Computed values

Compound & Symmetry & Case & experimental value & Method & Remark & Result \\
\hline
(010)-oriented monoclinic Cu2 Ge1 Hg1 S1 Se3 surface & No. 8 & 8.0 Å thick layer & - & PET-MAD-S 1.6 (machine-learned potential) & - & surface energy σ 0.45 J/m² \\
tetragonal Co1 O4 Pt1 & No. 109 & Fe$_{\mathrm{Co}}$, site fraction 1/4 & - & mBEEF & - & average DOS within approximately ±0.4 eV of the Fermi level 0.457 states/eV per atom; spin polarization near E$_F$ -20.01 %; M$_{tot}$ per cell 8.371 μB; largest single-site spin moment (m$_{max}$) 3.785 μB \\
(110)-oriented tetragonal Pd5 Ta1 Zn4 surface & No. 123 & 6.0 Å thick layer & - & GGA-PBEsol & - & surface energy σ 1.79 J/m² \\
Pd4Au5 & I4/mmm & - & - & EAM (force field) & - & lowest optical phonon frequency at Γ (imaginary shown as negative) 77.38 cm^-1 \\
scheelite-type YVO4 & I41/a & Hf substituting for V, 1 in 4 & undoped YVO4 (zircon, I41/amd): band gap 3.8 eV (single crystal, optical absorption and reflectance) & GGA-PBEsol & - & calculated largest spacing between adjacent energy levels near the Fermi level 2.608 eV; calculated electronic gap between occupied and empty levels 0.000 eV \\
(010)-oriented monoclinic Ag1 Al3 Ga2 surface & No. 12 & 8.7 Å thick layer & - & r²SCAN & doubtful & average DOS within approximately ±0.2 eV of the Fermi level 0.340 states/eV per atom \\
(110)-oriented tetragonal C2 Cr1 Nb2 W1 surface & No. 99 & 11.1 Å thick layer & - & BLYP & - & average DOS within approximately ±0.2 eV of the Fermi level 0.663 states/eV per atom \\
(10$\bar{1}$0)-oriented hexagonal Ga1 Mg2 surface & No. 189 & 20.1 Å thick layer & - & r²SCAN & - & surface energy σ 0.81 J/m² \\
monoclinic Ag2 Al2 Se3 Te1 & No. 5 & - & - & GGA-PBEsol & - & volume 25.4 Å3/atom \\
trigonal Ga4 S3 Te1 & No. 156 & Bi$_{\mathrm{Te}}$, site fraction 1/4 & - & r2SCAN+D4 & doubtful & substitutional energy 1.05 eV \\
monoclinic In2 Ni2 Sr1 & No. 12 & - & - & MACE-MPA-0 (machine-learned potential) & - & lowest optical phonon frequency at Γ (imaginary shown as negative) 79.27 cm^-1 \\
tetragonal As1 Mg2 P1 Pt5 & No. 99 & - & - & LAK & - & average DOS within approximately ±0.4 eV of the Fermi level 0.338 states/eV per atom \\